Calculated properties

Q: What does r2SCAN meta-GGA give for tetragonal Ga2 Mg1 Se4 [I-42m, No. 121]?
A: The r2SCAN gap without SOC is 1.73 eV.
When Ga2 Mg1 Se4 (defect chalcopyrite-like, tetragonal, I-4) is measured, the band gap is 2.96 eV (powder, 300 K, UV-Vis-NIR diffuse reflectance).

Q: What does r2SCAN meta-GGA give for tetragonal F7 Ni1 Rb3 [P4/mbm, No. 127]?
A: The r2SCAN gap without SOC is 1.33 eV.

Task: estimate the r2SCAN meta-GGA result for cubic As4 Ge1 Se8 [F-43m, No. 216].
Answer: r2SCAN gap without SOC 0.57 eV

Q: What does r2SCAN meta-GGA give for In2Te5(I) [Cc, No. 9]?
A: The r2SCAN gap without SOC is 1.06 eV.

Q: What does r2SCAN meta-GGA give for orthorhombic C2 Cs1 K1 [Pnma, No. 62]?
A: The r2SCAN gap without SOC is 3.88 eV.

Q: What does r2SCAN meta-GGA give for monoclinic C13H9N3O [Cc, No. 9]?
A: The r2SCAN gap without SOC is 1.74 eV.

Task: estimate the r2SCAN meta-GGA result for monoclinic B1 La1 Mo1 O6 [P21, No. 4].
Answer: r2SCAN gap without SOC 4.04 eV

Q: What does r2SCAN meta-GGA give for rhombohedral C24H31BN9Tl [R3m, No. 160]?
A: The r2SCAN gap without SOC is 4.42 eV.

Q: What does r2SCAN meta-GGA give for triclinic C17H16F2O2 [P-1, No. 2]?
A: The r2SCAN gap without SOC is 3.78 eV.

Q: What does r2SCAN meta-GGA give for C19H16BrP [P21]?
A: The r2SCAN gap without SOC is 2.73 eV.

Task: estimate the r2SCAN meta-GGA result for InGa3N4 [P-43m].
Answer: r2SCAN gap without SOC 1.37 eV
Experiment gives In0.25Ga0.75N (alloy, wurtzite, P63mc) a band gap of 2.71 eV (film, spectroscopic ellipsometry).

Task: estimate the r2SCAN meta-GGA result for C15H19NO2 [P-1].
Answer: r2SCAN gap without SOC 4.79 eV

Q: What does r2SCAN meta-GGA give for orthorhombic Na3B5O9·H2O [Pca21, No. 29]?
A: The r2SCAN gap without SOC is 5.38 eV.

Task: estimate the r2SCAN meta-GGA result for K5AgO2Cl2 [Cmmm].
Answer: r2SCAN gap without SOC 2.41 eV

Q: What does r2SCAN meta-GGA give for Ca3GaAs3 [Cmce]?
A: The r2SCAN gap without SOC is 0.73 eV.

Q: What does r2SCAN meta-GGA give for monoclinic Al1 Be3 H9 [Cc, No. 9]?
A: The r2SCAN gap without SOC is 4.64 eV.

Q: What does r2SCAN meta-GGA give for Sr3B2N4 [P212121]?
A: The r2SCAN gap without SOC is 3.27 eV.

Task: estimate the r2SCAN meta-GGA result for orthorhombic K1 Li1 O7 P2 Zn1 [Pmc21, No. 26].
Answer: r2SCAN gap without SOC 5.11 eV

Q: What does r2SCAN meta-GGA give for NaTeO2Br [P21/m]?
A: The r2SCAN gap without SOC is 2.72 eV.

Q: What does r2SCAN meta-GGA give for monoclinic Br4 Ga1 Li1 [P21/c, No. 14]?
A: The r2SCAN gap without SOC is 4.01 eV.

Task: estimate the r2SCAN meta-GGA result for AgC2O2 [P21/c].
Answer: r2SCAN gap without SOC 1.63 eV

Q: What does r2SCAN meta-GGA give for trigonal Cu3 S3 Y1 [P-31m, No. 162]?
A: The r2SCAN gap without SOC is 1.54 eV.
Measurements on Cu3 S3 Y1 (trigonal, P-3) find a band gap of 1.78 eV (conductivity).

Task: estimate the r2SCAN meta-GGA result for CsNa(ClO4)2 [R-3m].
Answer: r2SCAN gap without SOC 6.61 eV

Task: estimate the r2SCAN meta-GGA result for 2H-WS2 [P63/mmc].
Answer: r2SCAN gap without SOC 1.24 eV
When it is measured, the band gap is 1.35 eV (2H, single crystal, 300 K, indirect, optical absorption).